Simulation summary

A tin atom occupying a gallium lattice site (Sn<sub>Ga</sub>) (site 3 of 3) in ordered In<sub>0.25</sub>Ga<sub>0.75</sub>Se (P3m1) (x_Sn = 16.7%) was studied in r²SCAN+D3(BJ), where its calculated widest gap near the Fermi level equals 0.376 eV and its calculated gap between filled and empty levels equals 0.000 eV.
ordered Mg<sub>0.5</sub>Hg<sub>0.5</sub>Se<sub>0.5</sub>Te<sub>0.5</sub> (R3m) was studied in SevenNet-0 (machine-learned potential), where its lowest optical phonon at the zone centre (negative if imaginary) equals 20.91 cm⁻¹.
Within DFT (PBE), a boron atom occupying a carbon lattice site (B<sub>C</sub>) (site 4 of 7) in SnSi<sub>6</sub>C<sub>7</sub> (R3m) (x_B = 4.76%) is found to have a lattice constant a of 3.172 Å, a lattice constant c of 54.95 Å, a mean distance from the doped site to its 4 nearest neighbours of 1.967 Å and a change in volume per atom of 1.012 %.
Within RPBE, ordered Cd<sub>0.75</sub>Zn<sub>0.25</sub>Se (P-43m) (remark: doubtful: it includes the strain energy of another functional's geometry) is found to have an energy of formation of -0.6 eV/atom.
Within DFT (PBEsol), Al<sub>2</sub>InAs<sub>2</sub>Sb (Cm) is found to have a volume of 26 Å³/atom.
Ge substituting for C (next to 1 Nb, 4 Ta and 1 Ti) in TiTa2NbC4 (Cmmm) (6.25% Ge) was studied in DFT-LDA, where its lattice constant a equals 6.296 Å, its lattice constant b equals 8.845 Å, its lattice constant c equals 3.149 Å, its mean distance from the doped site to its 6 nearest neighbours equals 2.397 Å and its change in volume per atom equals 3.628 %.
Within DFT (PBE), a neutral Si-on-Ge antisite (next to 1 Ge and 3 Si) in SiGe (Amm2) (under -1.2% of biaxial strain in the (100) plane ({110} on the underlying cubic axes), 32-atom cell) is found to have a mean outward shift of the defect site's first shell of neighbours of -0.042 Å and a largest shift of a host atom of 0.044 Å.
Within r2SCAN meta-GGA, the (001) surface plane of cubic SrSi<sub>2</sub> (slab thickness = 4.9 Å) is found to have a surface energy of 0.9 J/m2.
The (10-10) surface plane of PdTe<sub>2</sub> (P-3m1) (slab thickness = 17.7 Å) was studied in r2SCAN meta-GGA, where its density of states within about 0.2 eV of the Fermi level equals 0.376 states/eV per atom.
Within HSE06@PBE, the (110) surface plane of fergusonite NbYO<sub>4</sub> (C2/c) (slab thickness = 14.4 Å) is found to have a calculated smallest direct gap of 5.623 eV. In experiments on bulk NbYO4 (monoclinic fergusonite, C2/c), the band gap is 4.56 eV (powder, 300 K, diffuse reflectance).
The (010) surface plane of ordered In<sub>0.8</sub>Ga<sub>0.2</sub>As (Imm2) (slab thickness = 10.8 Å) was studied in RPBE, where its electron affinity equals 4.2 eV.
The (010) surface plane of ordered Ga<sub>0.8</sub>Al<sub>0.2</sub>As (Cm) (slab thickness = 6.1 Å) was studied in DFT (PBE), where its electron affinity equals 4.7 eV.